DFT results

tetragonal W3MoO12 (P4mm, #99) was studied in vdW-DF-C09, where its ΔE_f equals -2.32 eV/atom. Within PET-OMat-S+D3(BJ) (machine-learned potential), rhombohedral BiSbSe2Te (R3m, #160) is found to have an elastic stiffness coefficient c44 of 23.03 GPa and a ν_VRH of 0.272. orthorhombic aluminum tantalate (AlTaO4) (Cmc21, #36) (applied [001]–[010] shear of +2.25%) was studied in DFT-r2SCAN, where its E(ε) − E(0) equals 2.019 meV/atom and its stress in shear equals 2.419 GPa. triclinic Be4I5Br3 (P1, #1) (at 1.5 GPa) was studied in HSE06@PBE, where its calculated energy gap equals 4.90 eV. monoclinic TiV3O8 (Cm, #8) was studied in DFT (LDA), where its magnetic moment equals 0.25 Bohr magnetons per atom. Within CHGNet 0.3.0 (machine-learned potential), orthorhombic Ge2Si (Imm2, #44) is found to have a volume of 22.7 Å³/atom. Within DFT-PBE, trigonal In2AlP3 (P-3m1, #164) (P-3m1-type order, 17% pairs of dissimilar atoms) is found to have a volume of 19.6 Å³/atom. hexagonal Sc2BiAlO6 (P-6m2, #187) was studied in DFT-r2SCAN (remark: doubtful), where its electron band mass equals 2.18 m_e. Within rev-vdW-DF2, ZrTaNb2N4 (P-6m2) is found to have a volume of 11.0 Å³/atom. Within DFT-PBEsol, ilmenite-type MnNiO3 (R-3, #148) (-1.6% isotropic strain within the (11-20) plane) is found to have a calculated energy gap of 0.65 eV. As measured, MnNiO3 (rhombohedral, R-3) has a band gap of 2.2 eV (nanostructure, UV-visible absorption). Within DFT-r2SCAN, trigonal PbCdS2 (P3m1, #156) (in the PbCdSe2 lattice) is found to have an average nearest-neighbor distance of 2.700 Å and a first-shell ⟨d⟩ at the S site of 2.721 Å. Within DFT-PBEsol, cubic lanthanum aluminate (+1.5% [110] uniaxial strain) is found to have a volume of 10.8 Å³/atom. Experimentally, unstrained LaAlO3 (Pm-3m) has a volume of 11.08 Å³/atom (diffraction). rhombohedral MgRuP2 (R3m, #160) was studied in rSCAN (remark: doubtful: it includes the strain energy of another functional's geometry), where its ΔE_f equals -0.17 eV/atom. Within DFT-PBE, tetragonal RbKH2 (P4/mmm, #123) is found to have a volume of 25.3 Å³/atom. AlIn5N6 (P31m) was studied in DFT-PBE, where its calculated E_g^dir equals 0.188 eV. orthorhombic ReMn5Pt2 (Amm2, #38) (-1.6% [001] uniaxial strain) was studied in DFT-PBEsol, where its volume equals 12.0 Å³/atom. Within DFT-HSE06, GaTaTe4 (P2/m) is found to have a calculated energy gap of 0.00 eV. cubic cobalt ferrite (CoFe2O4) (Fd-3m, #227) was studied in SevenNet-0 (machine-learned potential), where its volume equals 11.2 Å³/atom. orthorhombic TaCrN2 (Imm2, #44) was studied in DFT-PBEsol, where its magnetic moment equals 0.05 Bohr magnetons per atom. brizziite (sodium antimonate) (-1.2% isotropic strain within the (0001) plane) was studied in DFT-PBE (remark: without LO-TO splitting), where its highest phonon wavenumber at q = 0 (without LO–TO splitting) equals 637 cm⁻¹. Within LAK, cubic MgAuN (F-43m, #216) is found to have a calculated energy gap of 0.00 eV. rock salt strontium sulfide (at 1.5 GPa) was studied in HSE06@PBE, where its calculated E_g^dir equals 4.011 eV. Experimentally, SrS (NaCl structure, Fm-3m) at ambient pressure has a smallest direct gap of 4.83 eV (2 K, at X). tetragonal Ca2SnTiO6 (P4/mmm, #123) was studied in DFT-PBEsol, where its volume equals 12.2 Å³/atom. monoclinic SbAl2PAs2 (Cm, #8) was studied in DFT (LDA), where its volume equals 23.5 Å³/atom.